Calculated properties

We ran r²SCAN on orthorhombic germanium monoselenide and found that its hole mass in the heaviest direction is 0.88 mₑ, its holes' distance to the next band at their edge is 0.50 eV, its electrons' least distance to the next band, among the states near their edge is 1.40 eV, its holes' least distance to the next band, among the states near their edge is 0.18 eV and its mean electron mass within the layers in r2SCAN is 1.54 mₑ.
We ran r2SCAN, static, by perturbation theory on Te2SeO7 in Pmn2_1 and found that its powder-averaged static d is 2.29 pm/V and its largest static d for like polarisations is 3.80 pm/V.
We ran a Pourbaix diagram (r2SCAN, with tabulated energies of ions and oxides) on LuNiP in P-6m2 (pH: 7) and found that its driving force to decompose in water at pH 7 and 1.23 V is 5.80 eV per atom, its share of its atoms other than O and H that dissolve or leave as gas at pH 7 and 1.23 V is 33 % and its volume of the solids with oxygen that it turns into at pH 7 and 1.23 V, over its own is 1.4.
We ran r2SCAN+rVV10 on Na3Cu3P2 in P-3m1 and found that its energy of formation is -0.3 eV per atom.